{"formula": "NbV₂Ge", "sg": "Ama2", "xc": "HISS+SOC", "atomic volume [A^3/atom]": 14.4}
{"formula": "La₂Pt₃Hg₃", "sg": "Amm2", "case": "(001) plane strained biaxially by -1.6%", "xc": "DFT (PBEsol)", "atomic volume [A^3/atom]": 22.0}
{"formula": "Mo₃CAs", "sg": "Cmcm", "case": "(001) plane strained biaxially by +0.5%", "xc": "HSE06 hybrid DFT", "atomic volume [A^3/atom]": 13.4}
{"formula": "BaNi₃", "sg": "R-3m", "case": "(0001) plane strained biaxially by -1.5%", "xc": "MACE-MPA-0 (machine-learned potential)", "atomic volume [A^3/atom]": 19.6}
{"formula": "CeZnPO", "sg": "R-3m", "case": "+0.75% biaxial strain in the (10-10) plane", "xc": "MACE-MPA-0 (machine-learned potential)", "atomic volume [A^3/atom]": 17.9}
{"formula": "LuZnPO", "sg": "R-3m", "case": "ε_[0001] = -1.2%, uniaxial", "xc": "DFT (PBEsol)", "atomic volume [A^3/atom]": 15.4}
{"formula": "GeC", "sg": "P3m1", "case": "(0001) plane strained biaxially by -2%", "xc": "r²SCAN+rVV10", "atomic volume [A^3/atom]": 12.2}
{"formula": "YNi₂", "sg": "Fd-3m", "measured": "volume 15.36 Å³/atom (diffraction)", "xc": "r2SCAN meta-GGA", "atomic volume [A^3/atom]": 15.1}
{"formula": "D019 WCo3", "sg": "P63/mmc", "case": "-2.4% biaxial strain in the (0001) plane", "measured": "unstrained WCo3 (P63/mmc): volume 11.69 Å³/atom (diffraction)", "xc": "PET-OMat-S (machine-learned potential)", "atomic volume [A^3/atom]": 11.1}
{"formula": "Ba₂HfTaO₆", "sg": "P4/mmm", "case": "(110) plane strained biaxially by +2%", "xc": "r2SCAN meta-GGA", "atomic volume [A^3/atom]": 14.5}
{"formula": "Sc₆Ru₃Ir₂", "sg": "Immm", "xc": "HSE06 hybrid DFT", "atomic volume [A^3/atom]": 17.6}
{"formula": "Pd₇Ni₂Sn₂Sb", "sg": "P-3m1", "case": "under an applied pressure of 12 GPa", "xc": "PET-OMat-S (machine-learned potential)", "atomic volume [A^3/atom]": 14.8}